First-principles data

GdB3O6 [P2_1, #4] by r2SCAN → volume 8 Å^3/atom; vs observed: GdB3O6 (C2/c): volume = 9.81 Å³/atom (diffraction)
ZnTi2H2 [I4/mmm, #139] by r²SCAN+D3 → volume 10 Å^3/atom
Co2OCl2 [Fddd, #70] by r²SCAN+U → volume 16 Å^3/atom
In4Mn6MgGe2 [Amm2, #38] by r2SCAN → volume 18 Å^3/atom
ZnCu2SiTe4 [Pc, #7] by r2SCAN → volume 27 Å^3/atom
Be2(PO4)F [P21] by r2SCAN → volume 10 Å^3/atom
LiPtF6 [R-3] by r2SCAN → volume 12 Å^3/atom
Be11Ir6Gd2 [R-3m, #166] by r2SCAN → volume 12 Å^3/atom
FeIrF6 [R-3] by r2SCAN → volume 12 Å^3/atom
OsTiP [P-62m, #189] by r²SCAN+rVV10 → volume 14 Å^3/atom
AlSb2O6 [P4_2/mnm, #136] by r2SCAN → volume 11 Å^3/atom
BaCa4S5 [C2/m] by r²SCANh → volume 25 Å^3/atom